Simulation summary

hybrid DFT (HSE06) predicts that neutral antisite vanadium on the antimony sublattice in Ti6VSb2 in P-62m (supercell of 27 atoms) has a density of states within about 0.4 eV of the Fermi energy of 0.696 states/eV per atom.

HSEsol gives RhRu3Ni2 in Pm a calculated bandgap energy of 0.00 eV.

DFT (PBEsol) gives a cadmium-on-copper substitution (Cd_Cu) (site 2 of 2) in Cu4NiSi2S7 in P1 (sublattice concentration 1/8) a length of lattice vector a of 5.250 Å, a b lattice parameter of 6.306 Å, a length of lattice vector c of 8.147 Å, an average bond length at the dopant site (4 nearest neighbors) of 2.489 Å and a volume change per atom of 2.783 %.

EAM (force field) gives Mg3Pd4Al2 in P-3m1 (remark: without LO-TO splitting) a highest-frequency Γ mode without LO–TO splitting of 364 1/cm.

hybrid DFT (HSE06) predicts that the (001) V4AgS8 surface in I-4m2 (thickness t = 9.6 Å) (remark: doubtful: it includes the strain energy of another functional's geometry) has a surface energy γ of -0.74 J m-2.

r²SCAN+rVV10 gives As substituting for N in Lu2C3N6 in R32 (1 in 18) a substitution energy E_sub of 2.61 eV.

vdW-DF2 gives a neutral Zr vacancy (site 2 of 2) in HfZr4C5 in C2/m (30-atom cell) a density of states within about 0.4 eV of the Fermi energy of 0.336 states/eV per atom.

r²SCAN-L predicts that MnPt12In3 in P4/mmm has a density of states within about 0.4 eV of the Fermi energy of 0.692 states/eV per atom, a spin polarization near the Fermi level of 10.30 % and a max. atomic spin moment ms of 3.811 Bohr magnetons.

DFT (r2SCAN) gives a lead-on-tin substitution (Pb_Sn) in Pd9Sn2Bi in P4/mmm (sublattice concentration 1/4) a density of states within about 0.4 eV of the Fermi energy of 0.336 states/eV per atom.

hybrid DFT (HSE06) gives the (101) surface of Sr6Sb3O2 in I4/mmm (14.6 Å film) a density of states within about 0.2 eV of the Fermi energy of 0.520 states/eV per atom.

DFT (r2SCAN) predicts that MoCo8 in I4/mmm (remark: doubtful; without LO-TO splitting) has a highest-frequency Γ mode without LO–TO splitting of 274 1/cm.

EV93 predicts that the (10-10) Zr2CoGa3 surface in P6_3/mmc (thickness t = 13.5 Å) has a work function of 3.23 eV.

hybrid DFT (HSE06) gives the neutral oxygen vacancy (V_O) (site 2 of 3) in KLaFe2O6 in P4/mmm (supercell of 40 atoms) a density of states within about 0.4 eV of the Fermi energy of 0.062 states/eV per atom, a spin polarization near the Fermi level of 99.59 %, a total spin moment per cell of 34 Bohr magnetons and a max. atomic spin moment ms of 3.857 Bohr magnetons.

vdW-DF gives the (101) Ca5Zn4Ga surface in P4/mmm (thickness t = 7.1 Å) (remark: doubtful: it includes the strain energy of another functional's geometry) a surface energy γ of 1.02 J m-2.

PET-OMat-S (machine-learned potential) gives In5P2AsSb2 in Imm2 (remark: without LO-TO splitting) a highest-frequency Γ mode without LO–TO splitting of 299 1/cm.

hybrid DFT (HSE06) gives MoCoRhCu in I-4m2 an incompressibility of 260 GPa.

OFR2 predicts that a titanium-on-scandium substitution (Ti_Sc) in Fr2RbScF6 in Fm-3m (sublattice concentration 1/4) (remark: doubtful: it includes the strain energy of another functional's geometry) has a substitution energy E_sub of 2.57 eV.

DFT (PBEsol) gives the (100) Zr2PdSi2 surface in Immm (thickness t = 3.8 Å) a density of states within about 0.2 eV of the Fermi energy of 0.975 states/eV per atom.

Hartree-Fock predicts that the neutral rhodium vacancy (V_Rh) in layered LiRhO2 (supercell of 28 atoms) (remark: doubtful: the run may have ended in a false, metastable or unconverged electronic or spin state) has a max. atomic spin moment ms of 0.511 Bohr magnetons.

M05 predicts that ScAlAs2S8 in P-4 has a calculated bandgap energy of 3.39 eV.

DFT (r2SCAN) gives the (100) Ni2MnGa surface in I4/mmm (thickness t = 3.7 Å) a net magnetic moment μ of 1.19 μB/atom.

DFT (r2SCAN) gives the (010) sodium nickelate surface in P2_1/c (thickness t = 6.0 Å) a net magnetic moment μ of 0.25 μB/atom.

optB88-vdW predicts that the neutral hydrogen interstitial (H_i) in HfSeTe in C2/m (supercell of 36 atoms) has a density of states within about 0.4 eV of the Fermi energy of 0.215 states/eV per atom.

hybrid DFT (HSE06) predicts that Fe4Co5Ni7 in P2/m has a density of states within about 0.4 eV of the Fermi energy of 0.278 states/eV per atom, a spin polarization near the Fermi level of -27.49 % and a max. atomic spin moment ms of 3.336 Bohr magnetons.

DFT (r2SCAN) predicts that the neutral germanium vacancy (V_Ge) in a sheet of copper germanate (30-atom cell, μi = μi(pure element)) (remark: not the ground state) has a formation energy of 8.41 eV.

HSE03 gives the (010) surface of CsCl2 in C2/m (11.8 Å film) an electron affinity (EA) of 3.50 eV.

In the lab, CuBS2 (I-42d) shows an optical gap of 3.61 eV (at an unstated temperature, by diffuse reflectance, on a powder). mBEEF gives Re substituting for Cu in CuBS2 in I-42d (10% Re) a calculated largest spacing between adjacent energy levels near the Fermi level of 0.554 eV and a calculated HOMO-LUMO gap of 0.554 eV.

DFT (r2SCAN) predicts that the (10-10) YAu2In surface in P6_3/mmc (thickness t = 12.2 Å) has an average nearest-neighbor distance of 2.835 Å, a slab thickness d between the centres of the outermost atoms of 10.70 Å and a shortest interatomic distance d_min of 2.724 Å.

DFT (LDA) predicts that the neutral magnesium vacancy (V_Mg) in MgAg2SiS4 in I-42m (32-atom cell, μi = μi(pure element)) (remark: doubtful: it includes the strain energy of another functional's geometry) has a formation energy of 4.14 eV.

hybrid DFT (HSE06) gives the (311) surface of L12 FePd3 in Pm-3m (3.5 Å film) (remark: doubtful: the cells may be in different spin or electronic states, so their differences needn't come from the stated change) a density of states within about 0.2 eV of the Fermi energy of 0.360 states/eV per atom, a spin polarization near the Fermi level of -25.24 % and a max. atomic spin moment ms of 3.727 Bohr magnetons.

DFT (r2SCAN) predicts that a neutral Zr vacancy in ScHf2ZrN4 in P2/m (32-atom cell) has a mean radial shift ⟨Δr⟩ of the defect's first neighbours (negative if inward) of 0.077 Å and a maximum host-atom displacement of 0.085 Å.

r²SCAN+rVV10 gives a germanium-on-aluminum substitution (Ge_Al) (site 1 of 2) in MgZr12Al3 in P4/mmm (sublattice concentration 1/6) a substitution energy E_sub of -0.32 eV.